1. U5Si4 (C2/m): r2SCAN meta-GGA cell volume per atom 18.7 Å3/atom
2. Au$_3$IrLaLu$_3$ (Pm, no. 6): r2SCAN meta-GGA total magnetic moment per atom 0.00 Bohr magnetons per atom
3. LuYI3Cl3 (C2): HSE06 hybrid DFT calculated smallest direct gap 4.22 eV
4. Cs3CoO4 (C2/m): r2SCAN+U (remark: the magnetic order is undecided) max. atomic moment 2.83 μB, J$_s$ 0.30 T, energetic preference for ferromagnetism over the lowest-lying alternative ordering 1 meV per magnetic atom
5. Cs$_2$HfO$_3$ (Cmcm, no. 63): r2SCAN+rVV10 density ρ 5.44 g cm⁻³, signed distance to the hull of all other phases (positive above) 109 meV per atom, cohesive energy E$_c$ 5.45 eV atom⁻¹
6. Cs$_2$IrO$_4$Pd (C2/m, no. 12): r2SCAN meta-GGA total magnetic moment per atom 0.00 Bohr magnetons per atom
7. CrO$_3$V (R$\bar{3}$, no. 148), transition: Néel: PBE force theorem, mean field Néel temperature in the mean-field approximation (force theorem) 260 K
8. Rb2AuBi (Cmcm): HSE06 hybrid DFT calculated energy gap 1.28 eV
9. CaNaO$_4$V (Cmcm, no. 63): r2SCAN+rVV10 shear modulus 38 GPa, Young's modulus 99 GPa
10. O$_4$VW (I4$_1$md, no. 109): r2SCAN meta-GGA formation enthalpy -2.42 eV atom⁻¹
11. F$_4$FeRb (P$\bar{6}$m2, no. 187): r2SCAN+U density ρ 2.42 g cm⁻³, signed distance to the hull of all other phases (positive above) 81 meV per atom
12. AgLiO$_2$ (C2/m, no. 12): r2SCAN meta-GGA cell volume per atom 10.8 Å3/atom
13. O$_2$V (P2$_1$/c, no. 14): r2SCAN meta-GGA max. atomic moment 0.80 μB, J$_s$ 0.35 T, energetic preference for ferromagnetism over the lowest-lying alternative ordering 16 meV per magnetic atom
14. CuRhZn$_2$ (P4/mmm, no. 123): r2SCAN meta-GGA formation enthalpy -0.36 eV atom⁻¹
15. B$_6$ScY$_2$ (P6/mmm, no. 191): DFT (PBE) shear modulus 154 GPa, Young's modulus 355 GPa
16. BrClGe$_2$H$_6$ (Pmc2$_1$, no. 26): r2SCAN+D4 total magnetic moment per atom 0.00 Bohr magnetons per atom
17. AlC$_3$Mo$_2$Ti$_2$ MAX phase: r2SCAN meta-GGA density ρ 6.28 g cm⁻³, cohesive energy E$_c$ 6.53 eV atom⁻¹, DOS(E$_F$) 0.34 per eV per atom; vs experiment: density 6.15 g/cm³ (polycrystal, hot-pressed, 99% dense)
18. CoGeHgS$_4$ (I$\bar{4}$2m, no. 121): r2SCAN meta-GGA formation enthalpy -0.35 eV atom⁻¹
19. CsFe$_4$KO$_7$ (P312, no. 149): HSE06 hybrid DFT calculated energy gap 3.28 eV
20. Ac$_3$As$_6$Ni (P2$_1$/m, no. 11): r2SCAN meta-GGA formation enthalpy -1.02 eV atom⁻¹
21. BiHf$_2$NaO$_6$ (Imm2, no. 44): HSE06 hybrid DFT calculated smallest direct gap 4.61 eV, density ρ 8.60 g cm⁻³, signed distance to the hull of all other phases (positive above) 40 meV per atom
22. Ir$_2$LaSb$_2$ (P4/nmm, no. 129): r2SCAN meta-GGA density ρ 11.63 g cm⁻³, signed distance to the hull of all other phases (positive above) 21 meV per atom, cohesive energy E$_c$ 5.41 eV atom⁻¹, DOS(E$_F$) 0.59 per eV per atom
23. AlSi4C4N (R3m): HSEsol calculated energy gap 2.53 eV
24. CePt (Cmcm): DFT (PBE) density ρ 11.75 g cm⁻³, signed distance to the hull of all other phases (positive above) -75 meV per atom, cohesive energy E$_c$ 6.02 eV atom⁻¹, DOS(E$_F$) 2.79 per eV per atom
25. rhombohedral FeMoO12S3 (R-3, No. 148): HSE06 hybrid DFT total magnetic moment per atom 0.12 Bohr magnetons per atom
26. Ca$_3$Mn$_2$O$_7$ (I4/mmm, no. 139): r2SCAN+U cell volume per atom 11.0 Å3/atom; vs experiment: Ca3Mn2O7 (Cmcm): volume 11.21 Å³/atom (diffraction)
27. K$_2$P$_2$S$_6$ (Immm, no. 71), gap: HSE06, wavelength: 589, thickness: 500: r2SCAN+rVV10 with independent particles and HSE06's gap, at 589 nm refractive index at 589 nm (for photon energies below the direct gap) 2.21, optical birefringence at λ = 589 nm (provided ħω is below the direct bandgap) 0.259
28. Br$_6$Cs$_2$Sb (Fm$\bar{3}$m, no. 225): r2SCAN+rVV10 cell volume per atom 34.8 Å3/atom
29. Os$_3$V$_3$W$_2$ (Pm, no. 6): r2SCAN meta-GGA cell volume per atom 14.3 Å3/atom
30. MnO$_4$W (I4$_1$md, no. 109): r2SCAN+U calculated smallest direct gap 1.83 eV
31. LuO$_4$Ru (P2$_1$/c, no. 14): r2SCAN meta-GGA formation enthalpy -2.21 eV atom⁻¹
32. H$_4$La$_2$O$_2$Pd (Cmce, no. 64): r2SCAN meta-GGA calculated energy gap 1.42 eV